1. LiPF₆ (R3̄), +1% biaxial strain in the (0001) plane: DFT-PBE (remark: without LO-TO splitting) maximum zone-center phonon frequency (no LO-TO splitting) 769 cm-1
2. vacancy-ordered double perovskite Cs₂TeCl₆ (Fm3̄m), -2% biaxial strain in the (001) plane: DFT-r2SCAN (remark: without LO-TO splitting) maximum zone-center phonon frequency (no LO-TO splitting) 282 cm-1 [observed: unstrained Cs2TeCl6 (Fm-3m): highest zone-centre phonon 289 cm⁻¹ (single crystal, Raman)]
3. PdLuGe (P6₃mc): PET-MAD-S 1.6 (machine-learned potential) (remark: without LO-TO splitting) maximum zone-center phonon frequency (no LO-TO splitting) 201 cm-1
4. Al₂AsSb (P4̄m2): DFT-PBEsol (remark: without LO-TO splitting) maximum zone-center phonon frequency (no LO-TO splitting) 356 cm-1
5. HfLaKO₄ (P4/nmm): DFT-PBEsol (remark: without LO-TO splitting) maximum zone-center phonon frequency (no LO-TO splitting) 749 cm-1
6. GaSBr, two-dimensional (2D) nanosheet, +1% biaxial strain in its plane: PET-MAD-S 1.6 (machine-learned potential) (remark: without LO-TO splitting) maximum zone-center phonon frequency (no LO-TO splitting) 362 cm-1
7. KCdI3 (Pm-3m), at 4 GPa: DFT-PBEsol (remark: without LO-TO splitting) maximum zone-center phonon frequency (no LO-TO splitting) 175 cm-1
8. C15 ZrMo2 (Fd-3m), +1.6% biaxial strain in the (001) plane: DFT-r2SCAN (remark: without LO-TO splitting) maximum zone-center phonon frequency (no LO-TO splitting) 313 cm-1
9. SrSi₂ (P3̄m1): DFT-PBEsol (remark: without LO-TO splitting) maximum zone-center phonon frequency (no LO-TO splitting) 416 cm-1
10. BiIn₂ (P6/mmm): DFT-PBE (remark: without LO-TO splitting) maximum zone-center phonon frequency (no LO-TO splitting) 87 cm-1
11. trigonal Te: DFT-PBEsol (remark: without LO-TO splitting) maximum zone-center phonon frequency (no LO-TO splitting) 126 cm-1 [observed: highest zone-centre phonon 141 cm⁻¹ (Raman at room temperature)]
12. Hf₂GeSn (R3m): DFT-PBE (remark: without LO-TO splitting) maximum zone-center phonon frequency (no LO-TO splitting) 202 cm-1